Hf3BN2 (space group P-3m1) was studied in r2SCAN meta-GGA, where its compression modulus equals 231 GPa.
Within r²SCANh, Bi<sub>7</sub>AlSi<sub>8</sub>O<sub>28</sub> (space group #5) is found to have a V/N of 13.0 Å³ per atom.
Within r2SCAN meta-GGA, the Li<sub>2</sub>Ga<sub>3</sub>SbO<sub>8</sub> (02-21) surface (space group #166) (remark: may be polar) is found to have a surface formation energy of 1.52 J m-2.
the HgPb<sub>3</sub> (001) surface (space group #123) was studied in r2SCAN meta-GGA, where its surface formation energy equals 0.33 J m-2.
Within r²SCANh, Cu<sub>8</sub>MnAl<sub>15</sub>O<sub>32</sub> (space group #12) is found to have a density ρ of 4.71 g cm⁻³ and an energy above the convex hull of competing phases of 48 meV/atom.
Within r²SCANh, Be<sub>8</sub>Ge<sub>8</sub>BiAs<sub>3</sub>P<sub>12</sub> (space group #5) is found to have a V/N of 18.3 Å³ per atom.
YSc2N3 (space group P-3m1) was studied in HSE06 hybrid DFT, where its calculated direct band gap equals 1.77 eV.
Within r²SCAN+rVV10, CuB₁₁S₁₂O₅₄ (space group P1) is found to have a compression modulus of 38 GPa.
Within HSE06+D3, kesterite-type Cu<sub>2</sub>ZnSnS<sub>4</sub> is found to have a V/N of 19.4 Å³ per atom. Measurements on Cu2ZnSnS4 (I-4) find a volume of 20.02 Å³/atom (293 K, diffraction).
beta-V2O5 (space group P21/m) was studied in r²SCAN+rVV10, where its E<sub>exf</sub> per unit area equals 24.4 meV/Å^2 and its non-dispersion part of the exfoliation energy equals 6.23 meV/Å^2.
Within HSE06 hybrid DFT, senarmontite (Sb<sub>2</sub>O<sub>3</sub>) is found to have a calculated bandgap of 4.34 eV. In experiments on it, the band gap is 4.2 eV (senarmontite).
BaWN<sub>3</sub> (space group #14) was studied in HSE06 hybrid DFT, where its V/N equals 16.8 Å³ per atom.
Within r²SCAN+U+rVV10, Cu<sub>7</sub>V<sub>6</sub>O<sub>19</sub> (space group #2) is found to have a density ρ of 5.17 g cm⁻³ and an energy above the convex hull of competing phases of 1 meV/atom.
Within r2SCAN meta-GGA, the TaRhGa (10-12) surface (space group #194) is found to have a surface formation energy of 1.99 J m-2.
Within r2SCAN meta-GGA, Tc<sub>2</sub>FeGe<sub>5</sub> (space group #118) is found to have a density ρ of 8.64 g cm⁻³, an energy above the convex hull of competing phases of 95 meV/atom and a cohesive energy of the solid of 4.64 eV/atom.
the TbSnGe (131) surface (space group #63) was studied in r2SCAN meta-GGA, where its electron work function equals 3.97 eV.
Cu<sub>3</sub>SnP<sub>7</sub> (space group #11) was studied in r2SCAN meta-GGA, where its hole effective mass in the heaviest direction equals 1.04 mₑ, its VB1–VB2 splitting at the VBM equals 0.51 eV, its minimum splitting between the top two valence bands near the VBM equals 0.24 eV and its abs(E<sub>v</sub>↑ − E<sub>v</sub>↓) equals 0.00 eV.
Within r2SCAN meta-GGA, the (011) surface of BaP10 (space group Cmc21) (remark: may be polar) is found to have a surface formation energy of 0.42 J m-2.
Re<sub>3</sub>Pd (space group #194) was studied in r2SCAN meta-GGA, where its modulus of elasticity in shear equals 190 GPa and its E equals 476 GPa.
the ZnTi<sub>4</sub>N<sub>3</sub> (10-12) surface (space group #194) was studied in DFT-LDA, where its electron work function equals 3.50 eV.
B<sub>16</sub>Se<sub>15</sub>S (space group #8) was studied in r²SCAN+D4, where its modulus of elasticity in shear equals 39 GPa and its E equals 92 GPa.
Within r2SCAN meta-GGA, V<sub>7</sub>Zn (space group #166) is found to have a heat of formation of 0.00 eV/atom.
the InBF<sub>4</sub> (210) surface (space group #62) was studied in r2SCAN meta-GGA, where its surface formation energy equals 0.10 J m-2.
the Ca<sub>2</sub>ZnGa<sub>3</sub> (001) surface (space group #8) was studied in r2SCAN meta-GGA (remark: on the second side of (001), next to Ca, Ga and Zn), where its ΔE‡_diss(N<sub>2</sub>*, r²SCAN) equals 1.69 eV, its DFT-r2SCAN reaction barrier for N<sub>2</sub> dissociation starting from the free molecule and clean surface equals 1.41 eV, its E<sub>ads</sub>(dissociated N<sub>2</sub>, adjacent fragments, r2SCAN) equals 0.11 eV and its TS energy for N<sub>2</sub> bond scission calculated with the r2SCAN meta-GGA equals 1.411 eV.